Simulation summary

We ran GGA-PBEsol on CoP₂Rh₄Sr (Immm) and found that its unit cell dimension a is 3.795 Å, its lattice parameter b is 6.750 Å, its cell length c is 9.255 Å, its theoretical density is 8.687 g/cc and its average distance from each atom to its closest neighbor is 2.354 Å. We ran r²SCAN on AgC₂Zr₃ (P6₃/mmc) and found that its density of electronic states g(E) within roughly 0.4 eV on either side of the Fermi level is 0.531 states/eV per atom. When AlAuO₂ (Pna2₁) is calculated with r²SCAN, the ΔHf is -1.92 eV/atom. When PuSe₂ (P4/nmm) ((001) in-plane biaxial strain of +1%) is calculated with HSE, the theoretical bandgap is 0.00 eV. When Ti (R-3m) is calculated with PET-OMAD-S (machine-learned potential), the cell volume per atom is 16.7 Å³ per atom. As measured, Ti (P63/mmc) has a volume of 17.66 Å³/atom (diffraction). When SiTe₂ (I4/mcm) (P = 4.5 GPa) is calculated with r²SCAN, the unit cell dimension a is 6.481 Å, the cell length c is 7.024 Å, the theoretical density is 6.378 g/cc, the average distance from each atom to its closest neighbor is 2.897 Å, the minimum distance from Si to its nearest neighbors is 3.016 Å and the distance from silicon to the furthest atom in its first coordination sphere is 3.016 Å. When SiTe2 (phase not stated) at ambient pressure is measured, the density is 4.39 g/cm³. When SeSiW (P4/nmm) is calculated with HSE, the density of electronic states g(E) within roughly 0.2 eV on either side of the Fermi level is 0.325 states/eV per atom. We ran r²SCAN on AgCo₈NiPt₂ (P2/m) and found that its density of electronic states g(E) within roughly 0.4 eV on either side of the Fermi level is 0.793 states/eV per atom, its spin polarisation near the Fermi level is -67.71 % and its maximum site-projected spin moment is 2.043 Bohr magnetons. When FeAl (Pm-3m) (-1% uniaxial strain along [110]) is calculated with HSE (remark: doubtful: the cells may be in different spin or electronic states, so their differences needn't come from the stated change), the magnetic moment per atom is 0.47 μB per atom. When Ir3Ge7-type Mo₃Sb₇ (ε_[001] = -1%, uniaxial) is calculated with PET-OMat-S (machine-learned potential), the E(ε) − E(0) is 0.938 meV atom⁻¹ and the uniaxial stress σ (positive in tension) is -1.345 GPa. We ran GGA-PBEsol on langasite-type Fe₃NbO₁₄Si₂Sr₃ (120° spin structure) (remark: doubtful: differences from other cells or methods may come from unequal k-meshes, smearings or other settings) and found that its maximum site-projected spin moment is 3.505 Bohr magnetons. In experiments on Fe3NbO14Si2Sr3 (P321), the ordered moment is 3.87 μB (for Fe, 1.8 K, neutron powder diffraction). When CaPtP6 (C2/m) is calculated with TASK, the theoretical bandgap is 0.81 eV. We ran HSE on PbZn4S4Te (Imm2) and found that its cell volume per atom is 24.0 Å³ per atom. When AuSe₂Sr (C2/m) is calculated with HSE, the mean first-shell distance at the Se site is 2.501 Å. We ran HSE on CoPd₅ (R32) ((0001) in-plane biaxial strain of -3%) and found that its magnetic moment per atom is 0.64 μB per atom. When AuBiC₂Ta₄ (P6̄m2) is calculated with PET-MAD-S 1.6 (machine-learned potential), the cell volume per atom is 15.7 Å³ per atom.